We ran SevenNet-l3i5 (machine-learned potential) on rhombohedral TiSiO4 (titanium orthosilicate) (R-3m, #166) (remark: without LO-TO splitting) and found that its highest optical phonon frequency at Γ is 1133 cm^-1. When rhombohedral Li5NCl2 (R-3m, #166) is calculated with DFT-PBEsol (remark: without LO-TO splitting), the highest optical phonon frequency at Γ is 654 cm^-1. We ran MACE-MPA-0 (machine-learned potential) on orthorhombic TiSi2O6 (C222, #21) (at 4 GPa) (remark: without LO-TO splitting) and found that its highest optical phonon frequency at Γ is 1144 cm^-1. We ran DFT-PBEsol on 2H-CuInO2 (P63/mmc) (+2% uniaxial strain along [0001]) (remark: without LO-TO splitting) and found that its highest optical phonon frequency at Γ is 681 cm^-1. Measurements on unstrained CuInO2 (3-layer polytype, R-3m) find a highest zone-centre phonon of 678 cm⁻¹ (powder, Raman). We ran GFN1-xTB (tight binding) on tetragonal InGaN2 (P-4m2, #115) (remark: without LO-TO splitting) and found that its highest optical phonon frequency at Γ is 437 cm^-1. When NiCuAl2 (Cm) is calculated with SevenNet-0 (machine-learned potential) (remark: without LO-TO splitting), the highest optical phonon frequency at Γ is 321 cm^-1. We ran DFT-PBEsol on trigonal BaSb2O6 (barium metaantimonate) (P-31m, #162) (-3.6% (11-20) biaxial strain, out-of-plane dimension fixed) (remark: without LO-TO splitting) and found that its highest optical phonon frequency at Γ is 682 cm^-1. We ran DFT-PBEsol on orthorhombic Y2Ga3N5 (Immm, #71) (remark: without LO-TO splitting) and found that its highest optical phonon frequency at Γ is 645 cm^-1.